{"compound": "ordered Sn0.875Ge0.125AsSe", "space_group": "P2", "system": "at 4 GPa", "method": "PET-OMat-S+D3(BJ) (machine-learned potential)", "remark": "without LO-TO splitting", "highest optical phonon frequency at Γ [cm^-1]": 286}
{"compound": "ordered In0.5Al0.25Ga0.25Te", "space_group": "I-42m", "method": "MACE-MPA-0 (machine-learned potential)", "remark": "without LO-TO splitting", "highest optical phonon frequency at Γ [cm^-1]": 291}
{"compound": "titanium zinc germanide (Ti2ZnGe)", "space_group": "P4/mmm", "method": "PET-MAD-S 1.6 (machine-learned potential)", "remark": "without LO-TO splitting", "highest optical phonon frequency at Γ [cm^-1]": 321}
{"compound": "ordered Cd0.25Zn0.75Se0.75Te0.25", "space_group": "Cm", "system": "+3% strain along [001], no Poisson relaxation", "method": "HSE06", "remark": "without LO-TO splitting", "highest optical phonon frequency at Γ [cm^-1]": 191}
{"compound": "Mg-La-Zn compound Mg2LaZn2", "space_group": "I4/mmm", "system": "(110) plane strained biaxially by -3%, remaining dimensions unchanged", "method": "HSE06", "remark": "without LO-TO splitting", "highest optical phonon frequency at Γ [cm^-1]": 291}
{"compound": "CrB-type nickel monoboride", "method": "HISS", "remark": "without LO-TO splitting", "highest optical phonon frequency at Γ [cm^-1]": 816}
{"compound": "lutetium orthoaluminate", "space_group": "R-3c", "system": "lattice fixed to that of LaAlO3", "method": "PBEsol", "remark": "without LO-TO splitting", "highest optical phonon frequency at Γ [cm^-1]": 660}
{"compound": "magnesium cadmium sulfide (MgCd5S6)", "space_group": "R3", "method": "PBEsol", "remark": "without LO-TO splitting", "highest optical phonon frequency at Γ [cm^-1]": 331}
{"compound": "VPd2", "space_group": "Immm", "system": "-1.6% uniaxial strain along [001]", "method": "PET-MAD-S 1.6 (machine-learned potential)", "remark": "without LO-TO splitting", "highest optical phonon frequency at Γ [cm^-1]": 232}
{"compound": "Pd-Au-Zn compound PdAu2Zn2", "space_group": "R-3m", "system": "under biaxial strain of -1% in the (0001) plane", "method": "HSE06", "remark": "without LO-TO splitting", "highest optical phonon frequency at Γ [cm^-1]": 185}
{"compound": "Sr-Ni-Zn compound SrNiZn2", "space_group": "R3m", "system": "lattice fixed to that of SrNiCu2", "method": "HSE06", "remark": "without LO-TO splitting", "highest optical phonon frequency at Γ [cm^-1]": 246}
{"compound": "Sr-Mg-Ag-In compound SrMgAg2In2", "space_group": "P-3m1", "method": "HISS+SOC", "remark": "without LO-TO splitting", "highest optical phonon frequency at Γ [cm^-1]": 183}
{"compound": "potassium metaniobate", "space_group": "Amm2", "system": "(001) plane strained biaxially by +2.4%, remaining dimensions unchanged", "method": "r²SCAN", "remark": "without LO-TO splitting", "highest optical phonon frequency at Γ [cm^-1]": 599, "experiment": "unstrained KNbO3 (orthorhombic perovskite, Amm2): highest zone-centre phonon 600 cm⁻¹ (ceramic, 300 K, Raman)"}
{"compound": "calcium vanadium zinc fluoride (CaVZnF6)", "space_group": "P312", "system": "under biaxial strain of +3.6% in the (0001) plane", "method": "r²SCAN", "remark": "without LO-TO splitting", "highest optical phonon frequency at Γ [cm^-1]": 438}
{"compound": "α-diplatinum silicide", "system": "under biaxial strain of +1.2% in the (100) plane", "method": "HSE12", "remark": "without LO-TO splitting", "highest optical phonon frequency at Γ [cm^-1]": 327}
{"compound": "Cu2 Ge1 Mg1 Te4", "space_group": "I-42m", "system": "at 4 GPa", "method": "PBEsol", "remark": "without LO-TO splitting", "highest optical phonon frequency at Γ [cm^-1]": 286}
{"compound": "Ti-Ru-Al compound TiRuAl2", "space_group": "F-43m", "system": "at 4 GPa", "method": "PBEsol", "remark": "without LO-TO splitting", "highest optical phonon frequency at Γ [cm^-1]": 393}
{"compound": "In-Rh-Pd-Zn compound InRhPdZn", "space_group": "F-43m", "method": "PET-OMAD-S (machine-learned potential)", "remark": "without LO-TO splitting", "highest optical phonon frequency at Γ [cm^-1]": 193}
{"compound": "Ni-Ag compound NiAg2", "space_group": "I4/mmm", "method": "EAM (force field)", "remark": "without LO-TO splitting", "highest optical phonon frequency at Γ [cm^-1]": 198}
{"compound": "Y-Sc-Pd-Pt compound YScPdPt", "space_group": "Amm2", "method": "PBEsol", "remark": "without LO-TO splitting", "highest optical phonon frequency at Γ [cm^-1]": 201}
{"compound": "F3 H2 P1", "space_group": "Cmcm", "method": "r2SCAN+D3(BJ)", "remark": "doubtful: it relaxed to a cell whose proportions differ from the given one's by over 8%; without LO-TO splitting", "highest optical phonon frequency at Γ [cm^-1]": 2644}
{"compound": "nickel disulphide", "space_group": "P-3m1", "system": "lattice fixed to that of NiSe2", "method": "rVV10", "remark": "without LO-TO splitting", "highest optical phonon frequency at Γ [cm^-1]": 294, "experiment": "unstrained NiS2 (Pa-3): highest zone-centre phonon 490 cm⁻¹ (Raman)"}
{"compound": "L10 AuCu", "space_group": "P4/mmm", "method": "LDA", "remark": "without LO-TO splitting", "highest optical phonon frequency at Γ [cm^-1]": 213}
{"compound": "indium aluminum nitride (InAl2N3)", "space_group": "P3m1", "system": "+2% [0001] uniaxial strain", "method": "r²SCAN", "remark": "without LO-TO splitting", "highest optical phonon frequency at Γ [cm^-1]": 780}
{"compound": "dibismuth tritelluride", "space_group": "P21/m", "method": "HSE06", "remark": "without LO-TO splitting", "highest optical phonon frequency at Γ [cm^-1]": 143, "experiment": "Bi2Te3 (rhombohedral, R-3m): highest zone-centre phonon 133 cm⁻¹ (300 K, Raman)"}
{"compound": "tantalum niobium bismuth nitride (TaNb3BiN3)", "space_group": "Cm", "method": "PET-OMAD-S (machine-learned potential)", "remark": "without LO-TO splitting", "highest optical phonon frequency at Γ [cm^-1]": 620}
{"compound": "Hf-Rh-Zn-Ga compound Hf3Rh6Zn2Ga", "space_group": "Immm", "system": "at 5 GPa", "method": "PET-OMAD-S (machine-learned potential)", "remark": "without LO-TO splitting", "highest optical phonon frequency at Γ [cm^-1]": 213}
{"compound": "ordered AlAs0.8Sb0.2", "space_group": "I-4m2", "method": "GFN1-xTB (tight binding)", "remark": "without LO-TO splitting", "highest optical phonon frequency at Γ [cm^-1]": 387}
{"compound": "germanium(IV) oxide", "space_group": "Cc", "method": "r²SCAN", "remark": "without LO-TO splitting", "highest optical phonon frequency at Γ [cm^-1]": 1008, "experiment": "GeO2 (rutile, P42/mnm): highest zone-centre phonon 870 cm⁻¹ (B2g Raman)"}
{"compound": "Ba4ZnCuO6", "space_group": "C2/m", "method": "SevenNet-l3i5 (machine-learned potential)", "remark": "without LO-TO splitting", "highest optical phonon frequency at Γ [cm^-1]": 492}
{"compound": "ordered BeS0.5Se0.5", "space_group": "I-42d", "system": "-0.8% [100] uniaxial strain", "method": "r²SCAN", "remark": "without LO-TO splitting", "highest optical phonon frequency at Γ [cm^-1]": 637}
{"compound": "CdZn3Hg2S5Se", "space_group": "Cm", "system": "+3.6% biaxial strain in the (001) plane, other dimensions held", "method": "HSE06", "remark": "without LO-TO splitting", "highest optical phonon frequency at Γ [cm^-1]": 291}